## wurtzite SiC(11-20)
r2SCAN+rVV10 results
surface energy: 3.09 J/m²
measured: SiC (hexagonal, P63mc): mean surface energy = 3 J/m²

## CsBaVO4 [P212121], temperature: 300
Boltzmann equation in r2SCAN results
mean lattice thermal conductivity in r2SCAN at 300 K: 0.85 W/(m K)
lattice thermal conductivity in its worst direction at 300 K by the Boltzmann equation in r2SCAN: 0.74 W/(m K)
ratio of the best direction's lattice thermal conductivity to the worst's at 300 K by the Boltzmann equation in r2SCAN: 1.35
mean width of the phonons, as a share of their frequency, at 300 K by the Boltzmann equation in r2SCAN: 4.61 %
share of the lattice thermal conductivity that is tunnelling between modes at 300 K by the Boltzmann equation in r2SCAN: 29.01 %

## monoclinic TaS3 [#11]
vdW-DF3-opt2 results
magnetic moment: 0.00 μB per atom

## orthorhombic LaTa2O6 [#62]
r2SCAN results
magnetic moment: 0.00 μB per atom

## monoclinic InV7O18 [#5]
r2SCAN+U results
bulk modulus: 37 GPa

## rhombohedral ZnNi(BO3)2 [#148]
r2SCAN+U results
magnetic moment: 0.00 μB per atom

## hexagonal CuH [#186]
r2SCAN results
volume: 7.9 Å³ per atom
measured: volume = 8.36 Å³/atom (diffraction)

## monoclinic MgInGaTe2Se2 [#5]
r2SCAN results
shear modulus: 17 GPa
Young's modulus: 42 GPa

## L12 TiZn3 [Pm-3m]
r2SCAN results
root-mean-square Fermi velocity: 3.68 10⁵ m/s
plasma frequency along a: 3.81 eV
plasma frequency along b: 3.81 eV
plasma frequency along c: 3.81 eV

## wurtzite AlAs
r2SCAN results
volume: 22.8 Å³ per atom
measured: AlAs (F-43m): volume = 22.67 Å³/atom (diffraction)

## orthorhombic Cs2WO4 [#62]
r2SCAN results
density: 5.19 g/cm³
energy above competing phases: -139 meV/atom
cohesive energy: 5.33 eV/atom

## hexagonal TiNbB4 [#191]
PBEsol results
volume: 8.7 Å³ per atom

## hexagonal PrBr3 [#176], temperature: 300
Boltzmann equation in PET-OMat, on a structure that the potential relaxed and DFT didn't results
mean lattice thermal conductivity at 300 K by the Boltzmann equation in a learned potential: 1.08 W/(m K)
lattice thermal conductivity in its best direction at 300 K by the Boltzmann equation in a learned potential: 1.74 W/(m K)
lattice thermal conductivity in its worst direction at 300 K by the Boltzmann equation in a learned potential: 0.75 W/(m K)
ratio of the best direction's lattice thermal conductivity to the worst's at 300 K by the Boltzmann equation in a learned potential: 2.33
mean lattice thermal conductivity with one isotope of each element at 300 K by the Boltzmann equation in a learned potential: 1.08 W/(m K)
mean width of the phonons, as a share of their frequency, at 300 K by the Boltzmann equation in a learned potential: 3.39 %

## trigonal Ga2PSe [#156]
r2SCAN, static, by perturbation theory results
powder-averaged static d: 72.00 pm/V
largest static d for like polarisations: 145.09 pm/V

## rhombohedral Co4PtGa5 [#166], gap: HSE06
Meep, on r2SCAN results
mask's difference in best focus between two pitches: 5.2 nm
contrast of the mask's dense lines: 95.3 %

## cubic Ca4BiSb3 [#221]
r2SCAN results
volume: 33.1 Å³ per atom